Simulation summary

Ag2BeSiTe4 in I-4 was studied in r2SCAN, on the structure from r2SCANh, of the electrons alone, at long wavelengths, where its r2SCAN refractive index equals 2.987 and its r2SCAN birefringence equals 0.035.
Within r2SCAN, on the structure from HSEsol, of the electrons alone, at long wavelengths, Cd2ZnTe3 in Cc is found to have a r2SCAN refractive index of 2.759 and a r2SCAN birefringence of 0.010.
Rb2HgSnTe4 in I-42m was studied in r2SCAN, on the structure from HSEsol, of the electrons alone, at long wavelengths, where its r2SCAN refractive index equals 2.685 and its r2SCAN birefringence equals 0.548.
Ga4SnSb2Te in I-42m was studied in r2SCAN, on the structure from HSEsol, of the electrons alone, at long wavelengths, where its r2SCAN refractive index equals 3.908 and its r2SCAN birefringence equals 0.027.
Experiment gives MgWO4 (P2/c) a refractive index of 2.167 (at 1064 nm, greatest principal value, prisms). Within r2SCAN, on the structure from HSE06, of the electrons alone, at long wavelengths, wolframite-type magnesium tungstate in P2/c is found to have a r2SCAN refractive index of 2.014 and a r2SCAN birefringence of 0.205.
In experiments on AlSb (F-43m), the refractive index is 3.2 (optical region). Within r2SCAN, on the structure from HSEsol, of the electrons alone, at long wavelengths, cubic aluminum antimonide is found to have a r2SCAN refractive index of 3.174 and a r2SCAN birefringence of 0.000.
Li2CdGeS4 in Pmn21 was studied in r2SCAN, on the structure from r2SCAN, of the electrons alone, at long wavelengths, where its r2SCAN refractive index equals 2.131 and its r2SCAN birefringence equals 0.117.
YSb3S6 in P21/m was studied in r2SCAN, on the structure from r2SCAN+rVV10, of the electrons alone, at long wavelengths, where its r2SCAN refractive index equals 3.377 and its r2SCAN birefringence equals 0.579.
Ba3Al2As4 in Pnma was studied in r2SCAN, on the structure from HSEsol, of the electrons alone, at long wavelengths, where its r2SCAN refractive index equals 2.925 and its r2SCAN birefringence equals 0.100.
MgCdGe2P4 in I-4 was studied in r2SCAN, on the structure from r2SCANh, of the electrons alone, at long wavelengths, where its r2SCAN refractive index equals 3.075 and its r2SCAN birefringence equals 0.040.
Within r2SCAN, on the structure from r2SCAN+D4, of the electrons alone, at long wavelengths, HgP2 in P-3m1 is found to have a r2SCAN refractive index of 4.245 and a r2SCAN birefringence of 1.097.
Within r2SCAN, on the structure from r2SCANh, of the electrons alone, at long wavelengths, TlTbZnTe3 in Cmcm is found to have a r2SCAN refractive index of 2.914 and a r2SCAN birefringence of 0.236.
Within r2SCAN, on the structure from r2SCANh, of the electrons alone, at long wavelengths, Cd2Zn2Te3Se in C2 is found to have a r2SCAN refractive index of 2.735 and a r2SCAN birefringence of 0.026.
MgHgTe2 in R3m was studied in r2SCAN, on the structure from HSEsol, of the electrons alone, at long wavelengths, where its r2SCAN refractive index equals 2.888 and its r2SCAN birefringence equals 0.217.
Within r2SCAN, on the structure from r2SCANh, of the electrons alone, at long wavelengths, BaAg2SnS4 in I222 is found to have a r2SCAN refractive index of 2.434 and a r2SCAN birefringence of 0.221.
K2Ga4O7 in C2221 was studied in r2SCAN, on the structure from PBE0, of the electrons alone, at long wavelengths, where its r2SCAN refractive index equals 1.731 and its r2SCAN birefringence equals 0.032.